Calculated properties

r²SCAN gives N1 Ti3 in Cmmm a modulus of rigidity of 81 GPa and a modulus of elasticity of 205 GPa.

r²SCAN+U gives α-Fe2O3 in R-3c a maximal altermagnetic spin-splitting energy of 0.42 eV, an average altermagnetic (AM) splitting of opposite-spin bands of 0.070 eV and an energy of the lowest non-altermagnetic order relative to the lowest altermagnetic order of 69.9 meV per magnetic atom.

r²SCAN predicts that RuO2 in Pbcn has a modulus of rigidity of 99 GPa and a modulus of elasticity of 263 GPa.

r²SCAN predicts that a (100)-oriented surface of Cs1 K2 P1 in Fm-3m has an E_vac − EF of 1.71 eV.

r²SCAN predicts that Pd5 V1 in I4_1/amd has a B0 of 184 GPa.

r²SCAN gives a (001)-oriented surface of Co2 Li1 Pd2 Sc1 Sn2 in P4mm an E_surf of 1.27 J/m^2.

r²SCAN+rVV10 gives Pb2TiO5 in Immm (remark: the magnetic order is undecided) a net magnetization of 0.12 μB/atom.

r²SCAN predicts that ZnAl2Se4 (zinc aluminum selenide) in Cmcm has an enthalpy of formation of -0.71 eV/atom.

r²SCAN+U+rVV10 gives Mo2 Ni1 O7 in Pa-3 an atomic volume of 16.6 Å3/atom.

r²SCAN+DMFT at 600 K, paramagnetic predicts that Ni3Pd6Te in C2/m (double counting: following, bands: r2scan, kelvin: 600) has a gap in the paramagnetic DMFT spectral function of 0.0 eV, a max. long-lived local moment mz (DMFT, PM phase) of 0.68 Bohr magnetons and a maximum root-mean-square z component of the instantaneous local moment in DMFT of 1.15 Bohr magnetons.

r²SCAN+U gives Au1 Co1 O3 in P-1 (spin polarization neglected) an atomic volume of 11.3 Å3/atom.

r²SCAN gives AlPO4 (aluminium phosphate) in P3_2 a r2SCAN electronic dielectric constant of 2.29. When AlPO4 (P3221) is measured, the electronic permittivity is 2.35 (along c, optical value quoted from Weber's handbook).

HSE gives DyFeO3 in Pnma (remark: 4f levels left out) a calculated lowest direct bandgap of 3.62 eV. In the lab, DyFeO3 (Pnma) shows a band gap of 2.1 eV (nanostructure).

r²SCAN predicts that P2 Pd15 in R-3 has an atomic volume of 14.9 Å3/atom. Experiment gives it a volume of 14.65 Å³/atom (diffraction).

r²SCAN+U gives Ba4 Mo2 O12 Tc1 in P6_3mc a modulus of rigidity of 55 GPa and a modulus of elasticity of 140 GPa.

r²SCAN+U gives Hf1 Ni2 O5 in Pbam a largest site-resolved magnetic moment of 1.60 Bohr magnetons, a Js of 0.00 T and an energy by which FM order is favored over the best competing order of -1 meV per magnetic atom.

r²SCAN+U predicts that NiUO4 in I41md has a largest site-resolved magnetic moment of 1.69 Bohr magnetons, a Js of 0.00 T and an energy by which FM order is favored over the best competing order of -3.2 meV per magnetic atom.

r²SCAN gives Ge7 P16 Sn1 in Pm a B0 of 19 GPa.

r²SCAN+U predicts that NaVF5 in C2/c has an enthalpy of formation of -3.07 eV/atom.

r²SCAN predicts that C2 Li1 Rb1 in P4/nmm has a mass density of 2.62 g cm⁻³, an energy above the lowest-energy combination of other phases of 121 meV/atom and a cohesive energy of 4.33 eV/atom.

r²SCAN+U predicts that Bi1 Fe1 Mn1 O6 Sr1 in R3 has an atomic volume of 11.7 Å3/atom.

HSE06 fit to orders, Monte Carlo predicts that tetragonal spinel copper ferrite (transition: Curie) has a Curie point from an HSE06 fit to magnetic orderings of 123 K. In experiments on CuFe2O4 (phase not stated), the Curie temperature is 450 °C, or 723 K (approximate value).

r²SCAN+rVV10 gives Tl2Hg3Cd5Te9 in Cm an enthalpy of formation of -0.36 eV/atom.

r²SCAN gives As2 Ba1 O6 in P4_132 an enthalpy of formation of -1.86 eV/atom.